When a neutral vacancy on the rhodium sublattice in Al3RhSc2YSi2 (Amm2) (36-atom supercell, referenced to the pure elements) is calculated with PET-OMAD-S (machine-learned potential), the ΔEf is 3.21 eV. We ran HSE06 on a (101) thin film of Co2Sr3O4Cl2 (~8 Å thick, outermost Co replaced by Ni) (remark: doubtful: the run may have ended in a false, metastable or unconverged electronic or spin state) and found that its computed band gap is 0.00 eV. We ran PBEsol on hydrogen incorporated on the oxygen sublattice (6-fold site) in A-type Y2O3 (with 11.1% hydrogen) and found that its computed largest Eg near the Fermi energy is 3.448 eV and its computed occupied-unoccupied gap is 0.000 eV. In the lab, undoped Y2O3 (Ia-3) shows a band gap of 5.5 eV. When a (100) slab of FeIrCaGe2 (I-4m2) (6.1 Å thick film) is calculated with HSE06 (remark: doubtful: it includes the strain energy of another functional's geometry), the surface energy per unit area is 1.11 J m-2. When phosphorus incorporated on the indium sublattice in InAgSe2 (R-3m) (1 out of 7) is calculated with r2SCAN, the lattice parameter a is 3.961 angstrom, the cell parameter along the c axis is 20.02 angstrom, the average distance from the dopant site to its 6 nearest neighbors is 2.799 angstrom and the relative change in mean atomic volume is 0.448 %. We ran PBEsol on P substituting for O (site 1 of 4) in Sr2GeO4 (P21/c) (1 in 16) and found that its net magnetic moment of the simulation cell (spin only) is 1 μB and its maximum site-projected spin moment is 0.363 μB. We ran BEEF-vdW on a (001) slab of Zn2AuLa (Cmcm) (13.5 Å thick film) and found that its computed band gap is 0.00 eV. We ran MACE-MPA-0 (machine-learned potential) on Si5C3 (P3m1) and found that its volume per atom is 12.3 Å^3/atom. We ran PET-MAD-S 1.6 (machine-learned potential) on a (11-20) slab of NiAs-type IrSb (8.0 Å thick film) and found that its surface energy per unit area is 1.19 J m-2. We ran PBEsol on a neutral vacancy on the selenium sublattice (site 1 of 2) in ordered PbS0.25Se0.75 (P4/mmm) (32-atom supercell, referenced to the pure elements) and found that its ΔEf is 2.12 eV. When a (110) slab of SnPb4S5 (I4/m) (19.7 Å thick film) is calculated with WC, the computed band gap is 0.38 eV. In the lab, bulk Pb0.8Sn0.2S (alloy, Pnma) shows a band gap of 1.22 eV (295 K, diffuse reflectance). We ran PBEsol on MnPd2Au (P4/mmm) and found that its second-order elastic constant C13 is 153.5 GPa, its second-order elastic constant C33 is 247.4 GPa, its second-order elastic constant C44 is 103.4 GPa, its maximum site-projected spin moment is 3.988 μB and its Poisson's ratio νH in the Hill approximation is 0.318. When Al3Ag4 (Immm) is calculated with PBEsol+D3(BJ), the computed band gap is 0.00 eV. When neutral nitrogen in an interstitial position in IrRu4 (R-3m) (35-atom host supercell) is calculated with r2SCAN, the density of states within about 0.4 eV of the Fermi energy is 0.903 states/eV per atom. We ran r2SCAN on Pd5Y2Si2 (P4/mmm) and found that its computed band gap is 0.00 eV. When a neutral Al vacancy (site 1 of 3) in Ga3Al3N2P4 (Pm) (24-atom cell) is calculated with r2SCAN (remark: doubtful: the result may have an error that comes from the set-up or the analysis), the average outward displacement of the defect's nearest neighbors is 0.314 angstrom. We ran r2SCAN on Au substituting for Pd in MgHfPd2 (P63/mmc) (1 in 16) and found that its energy of substitution is 0.20 eV. We ran vdW-DF on a neutral vacancy on the titanium sublattice in Hf2Al2Ti2C5 (R-3m) (33-atom host supercell) and found that its density of states within about 0.4 eV of the Fermi energy is 0.189 states/eV per atom. We ran r2SCAN on neutral copper in an interstitial position in PbScIO6 (P312) (27-atom host supercell) and found that its net magnetic moment of the simulation cell (spin only) is 1 μB and its maximum site-projected spin moment is 0.493 μB. When palladium incorporated on the copper sublattice in Al7Cu2Hf3 (C2/m) (1 out of 6) is calculated with r²SCAN+rVV10, the energy of substitution is -1.54 eV. When a neutral Ba-on-Mg antisite in Ba3Mg2Zn (P4/mmm) (24-atom cell, from the pure elements) is calculated with LDA (remark: doubtful: it includes the strain energy of another functional's geometry), the ΔEf is 0.08 eV. When the (010) surface of Co2Pt2NiAl (C2/m) (7.4 Å film) is calculated with PBEsol, the surface energy per unit area is 2.40 J m-2. We ran HSE06+D3(BJ) on yttrium incorporated on the platinum sublattice in sudovikovite (PtSe2) (1 out of 9) (remark: doubtful: it includes the strain energy of another functional's geometry) and found that its energy of substitution is -1.90 eV. When a (100) film of NbPt (about 9 Å thick, with V for the outermost Nb) is calculated with HSE06, the density of states within about 0.2 eV of the Fermi energy is 0.578 states/eV per atom, the near-EF spin polarization is 9.16 % and the maximum site-projected spin moment is 2.392 μB. When a (100) slab of BaLi2SiTe4 (I-42m) (11.2 Å thick film) is calculated with r2SCAN, the surface energy per unit area is 0.33 J m-2. When a neutral vacancy on the iridium sublattice in Ir2CaSiGe (I4mm) (25-atom supercell, referenced to the pure elements) is calculated with PBEsol, the ΔEf is 1.96 eV. We ran SevenNet-0 (machine-learned potential) on ordered Ge0.5Si0.5O2 (Pmmm) and found that its volume per atom is 8.9 Å^3/atom. We ran PBEsol on a (11-20) slab of Ni2CoV2Si4 (P3m1) (5.6 Å thick film) and found that its density of states within about 0.2 eV of the Fermi energy is 0.727 states/eV per atom, its near-EF spin polarization is 22.91 % and its maximum site-projected spin moment is 1.722 μB. We ran HSE06 on gallium incorporated on the silicon sublattice in AlSc2Si2 (C2/m) (1 out of 12) and found that its energy of substitution is 0.52 eV. We ran PBEsol on a neutral vacancy on the magnesium sublattice (site 4 of 4) in ordered Mg0.8Cd0.2Te (Cm) (30-atom supercell, referenced to the pure elements) and found that its ΔEf is 3.87 eV. We ran HSE12s on a sheet of MnPSe4 (C2/m) (2 layers) and found that its total magnetic moment per atom is 0.46 μB/atom. When As substituting for P (site 7 of 7) in In4Ga3P7 (R3m) (1 in 21) is calculated with PET-OMat-S (machine-learned potential), the energy of substitution is 0.14 eV.